Simulation summary

SCAN+rVV10 run on SiS2 (Pna21), +0.75% biaxial strain parallel to (001) finished: cell volume per atom = 21.8 A^3/atom; vs expt.: unstrained SiS2 (I-42d): volume 21.34 Å³/atom (diffraction)
SCAN0 run on Ag2ZnHfTe4 (I-42m) finished: cell volume per atom = 31.5 A^3/atom
HSE06 hybrid DFT run on Rb2AsOF5 (I4mm) finished: theoretical VBM–CBM gap = 5.48 eV
HLE17 run on KBa2BiO5 (Immm) (remark: doubtful) finished: directional harmonic mean hole mass ⟨1/mh*⟩⁻¹ = 4.884 mₑ